Calculated properties

Task: estimate the vdW-DF2 result for CuSCN in Pbca.
Answer: volume per atom 18 Å³ per atom
Experimentally, it has a volume of 16.53 Å³/atom (diffraction).

Task: estimate the revPBE result for β-Ga2O3 in C2/m.
Answer: volume per atom 11 Å³ per atom
Measurements on it find a volume of 10.44 Å³/atom (273 K, diffraction).

Q: What does rev-vdW-DF2 give for beta-K3AlF6?
A: The volume per atom is 15 Å³ per atom.

Q: What does LAK give for stannite-type Cu2ZnGeSe4?
A: The volume per atom is 23 Å³ per atom.
Measurements on Cu2ZnGeSe4 (I-42m) find a volume of 21.73 Å³/atom (diffraction).

Q: What does AM05 give for sodium oxide (Na2O2) in P-62m?
A: The volume per atom is 13 Å³ per atom.
As measured, it has a volume of 12.40 Å³/atom (diffraction).

Task: estimate the r²SCAN+rVV10 result for orthorhombic I in Cmce.
Answer: volume per atom 41 Å³ per atom
Measurements on I (Cmce) find a volume of 42.63 Å³/atom (diffraction).

Q: What does r²SCAN0 give for stannite-type Cu2ZnSnSe4?
A: The volume per atom is 23 Å³ per atom.
In the lab, it shows a volume of 22.93 Å³/atom (diffraction).

Q: What does HSE06+D3 give for Cs2SO4 in Pnma?
A: The volume per atom is 20 Å³ per atom.
As measured, it has a volume of 20.13 Å³/atom (diffraction).

Task: estimate the vdW-DF2 result for terbium boride (TbB4) in P4/mbm.
Answer: volume per atom 11 Å³ per atom
In experiments on it, the volume is 10.25 Å³/atom (diffraction).

Task: estimate the PBE0 result for cubic Mg2Sn.
Answer: volume per atom 26 Å³ per atom
Experiment gives it a volume of 25.80 Å³/atom (diffraction).

Q: What does vdW-DF3-opt2 give for rubidium terbium selenide (RbTbSe2) in R-3m?
A: The volume per atom is 30 Å³ per atom.
Measurements on RbTbSe2 (R-3m) find a volume of 30.37 Å³/atom (153 K, diffraction).

Q: What does PBE0 give for o-SiP?
A: The volume per atom is 23 Å³ per atom.
As measured, it has a volume of 20.64 Å³/atom (293 K, diffraction).

Q: What does vdW-DF-cx give for AlB2-type CrB2?
A: The volume per atom is 8 Å³ per atom.
In experiments on it, the volume is 7.82 Å³/atom (diffraction).

Q: What does HSE06 give for α-CdSO4?
A: The volume per atom is 13 Å³ per atom.
In the lab, CdSO4 (Pmn21) shows a volume of 12.12 Å³/atom (diffraction).

Q: What does PBE give for Sb2O5 in C2/c?
A: The volume per atom is 12 Å³ per atom.
In the lab, it shows a volume of 11.37 Å³/atom (diffraction).

Task: estimate the r2SCAN result for M'-YTaO4 in P2/c.
Answer: volume per atom 12 Å³ per atom
Experiment gives it a volume of 12.25 Å³/atom (diffraction).

Task: estimate the vdW-DF-cx result for chromium gallium carbide (Cr2GaC) in P6_3/mmc.
Answer: volume per atom 11 Å³ per atom

Q: What does optB86b-vdW give for fluorite-type SrCl2?
A: The volume per atom is 28 Å³ per atom.
Experimentally, SrCl2 (Fm-3m) has a volume of 28.30 Å³/atom (diffraction).

Task: estimate the rVV10 result for strontium gold silicide (SrAuSi3) in I4mm.
Answer: volume per atom 20 Å³ per atom

Q: What does vdW-DF2 give for erbium silicide (ErSi) in Cmcm?
A: The volume per atom is 22 Å³ per atom.
Experiment gives it a volume of 20.52 Å³/atom (diffraction).

Task: estimate the revPBE+D3 result for XA-type Fe2CoSi.
Answer: volume per atom 11 Å³ per atom

Q: What does rVV10 give for cubic double perovskite Ba2ZnWO6?
A: The volume per atom is 14 Å³ per atom.
Experimentally, Ba2ZnWO6 (Fm-3m) has a volume of 13.37 Å³/atom (diffraction).

Q: What does HSE06 give for YbCl2 in Pbca?
A: The volume per atom is 26 Å³ per atom.
When it is measured, the volume is 25.61 Å³/atom (diffraction).

Q: What does rVV10 give for Cs in Im-3m?
A: The volume per atom is 100 Å³ per atom.
Measurements on it find a volume of 111.66 Å³/atom (78 K, diffraction).